A neutral Zn vacancy in ZnFe2Hf2 (P4/mbm) (supercell of 30 atoms) was studied in N12, where its near-Fermi-level density of states (DOS, window half-width ≈ 0.4 eV) equals 1.100 states/eV per atom, its electron spin polarization in an energy window around EF equals -17.41 %, its total magnetic moment per cell equals 11.4 Bohr magnetons and its highest spin moment of any atom equals 1.280 Bohr magnetons.
Within HSE06, the (010) surface of InGaB2As4 (P1) (7.4 Å film) is found to have a calculated Eg of 1.06 eV.
Within PBEsol, Fe4Mn3 (R3m) (remark: not the ground state) is found to have a near-Fermi-level density of states (DOS, window half-width ≈ 0.4 eV) of 1.506 states/eV per atom, an electron spin polarization in an energy window around EF of -0.19 % and a highest spin moment of any atom of 0.827 Bohr magnetons.
the (10-11) CoFe4 surface (P-3m1) (8.4 Å thick) was studied in MEAM (force field), where its surface energy per unit area equals 2.33 J m⁻².
Within LDA, a thin film exposing the (100) face of SnMgP (roughly 9 angstroms thick, using the ordered phase's crystallographic axes) (remark: doubtful) is found to have a near-Fermi-level density of states (DOS, window half-width ≈ 0.2 eV) of 0.302 states/eV per atom.
the (110) W4VTa3 surface (P4/mmm) (9.0 Å thick) was studied in HSE06, where its work function Φ equals 4.89 eV.
The (100) surface of TiIr5 (Cmmm) (7.6 Å film) was studied in r2SCAN+SOC, where its work function Φ equals 5.04 eV.
Within HSE12s, the (10-10) Sn3NiPd2La3 surface (P-62m) (6.6 Å thick) (remark: doubtful: it includes the strain energy of another functional's geometry) is found to have a surface energy per unit area of 1.11 J m⁻².
Within PBEsol, a neutral B interstitial in Cr6LaS8 (R-3) (supercell of 30 atoms) is found to have a near-Fermi-level density of states (DOS, window half-width ≈ 0.4 eV) of 0.457 states/eV per atom.
Within PBEsol, the (10-10) surface of TiRhAs (P-62m) (5.6 Å film) is found to have a near-Fermi-level density of states (DOS, window half-width ≈ 0.2 eV) of 1.202 states/eV per atom.
Within GW (G0W0@r2SCAN), a neutral O vacancy (next to 1 Cd and 5 Mg) in ZnCd4Mg3O8 (Pmm2) (supercell of 32 atoms) is found to have a calculated largest energy gap near the Fermi level of 1.273 eV and a calculated HOMO-LUMO gap of 1.273 eV.
Within r2SCAN, the (100) Mn2LaSiN surface (Cmcm) (7.6 Å thick) (remark: not the ground state) is found to have a calculated Eg of 0.00 eV.
Sn2Pb2TeSe3 (Cm) was studied in rev-vdW-DF2, where its formation energy per atom equals -0.43 eV atom⁻¹.
ruthenium dinitride (Pnnm) was studied in HSE12, where its near-Fermi-level density of states (DOS, window half-width ≈ 0.4 eV) equals 0.202 states/eV per atom.
Al substituting for Sn in SnHg3Se4 (I-42m) (1 in 4) was studied in BEEF-vdW, where its energy of substitution equals -0.92 eV.
the (110) Y2MgCa surface (P4/mmm) (5.3 Å thick) was studied in r2SCAN+SOC, where its work function Φ equals 3.10 eV.
Within r2SCAN50, rhombohedral double perovskite TaBiBa2O6 is found to have a calculated largest energy gap near the Fermi level of 6.328 eV and a calculated HOMO-LUMO gap of 6.328 eV. When TaBiBa2O6 (R-3) is measured, the band gap is 3.2 eV (film, 40 nm, optical absorption).
Within GAM, Co substituting for Al (site 1 of 3) in Al2GaCu3Se6 (C2) (1 in every 8 substituted) (remark: doubtful: the moment doesn't fit the electron count, so bands are partly filled on this k-mesh) is found to have a total magnetic moment per cell of 2.764 Bohr magnetons and a highest spin moment of any atom of 2.131 Bohr magnetons.
An ultrathin sheet of boron monoselenide (R3m) (1L) was studied in HSE06+D3, where its calculated direct gap Eg,dir equals 4.293 eV and its hole effective mass mh* harmonically averaged over directions equals 0.210 mₑ.
A neutral Cr vacancy in CrAl (P4/nmm) (32-atom cell) was studied in v2-sregTM (remark: doubtful: the cells may be in different spin or electronic states, so their differences needn't come from the stated change), where its near-Fermi-level density of states (DOS, window half-width ≈ 0.4 eV) equals 0.532 states/eV per atom.
Within PBEsol+DMFT, Ni6Zn2N (Fm-3m) is found to have a maximum PM-phase persistent d-shell moment of 0.073 Bohr magnetons, a max. d-shell μ_inst of 1.015 Bohr magnetons and a quasi-particle mass in units of the bare band mass of 1.502.
P substituting for S (site 1 of 2) in Zn5HgS4Te2 (R3) (1 in every 8 substituted) was studied in LDA (remark: doubtful: it includes the strain energy of another functional's geometry), where its energy of substitution equals 1.93 eV.
A neutral Ti vacancy (site 2 of 2) in Ti3WO8 (Immm) (vs. pure elements, 36 atoms/cell) was studied in r2SCAN (remark: doubtful), where its energy of formation equals 4.25 eV.
Within v2-sregTM, the (10-10) GaMg2 surface (P-62m) (6.7 Å thick) (remark: doubtful) is found to have a near-Fermi-level density of states (DOS, window half-width ≈ 0.2 eV) of 0.306 states/eV per atom.
Within BEEF-vdW, the (10-10) SnFrAs surface (P6_3mc) (3.7 Å thick) is found to have a calculated Eg of 0.46 eV.
Within M06-SX, a neutral Ge-on-Zr antisite defect (4-fold site) in Zr3GeO8 (I-42m) (supercell of 24 atoms) is found to have a calculated largest energy gap near the Fermi level of 6.233 eV and a calculated HOMO-LUMO gap of 6.233 eV.
the (110) AgPdSrBa surface (F-43m) (8.1 Å thick) was studied in LDA (remark: doubtful: it includes the strain energy of another functional's geometry), where its surface energy per unit area equals 0.60 J m⁻².
Within HISS, a thin film exposing the (010) face of InTl4I5 (thickness ≈ 10 Å, Ag substituted for the outermost In) is found to have a calculated direct gap Eg,dir of 2.709 eV.
the (001) Al2IrLa surface (Cmcm) (7.3 Å thick) was studied in vdW-DF-C09, where its near-Fermi-level density of states (DOS, window half-width ≈ 0.2 eV) equals 0.660 states/eV per atom.
Within PBEsol, chalcopyrite BeCN2 is found to have an effective mass of electrons of 0.39 mₑ.
Within r2SCAN+D3(BJ), antimony oxysulfide (C2/m) (remark: doubtful: it includes the strain energy of another functional's geometry) is found to have a formation energy per atom of -0.75 eV atom⁻¹.
Within r2SCAN+SOC, the (10-10) Al3CuY3Si2 surface (P-62m) (11.9 Å thick) is found to have a work function Φ of 2.94 eV.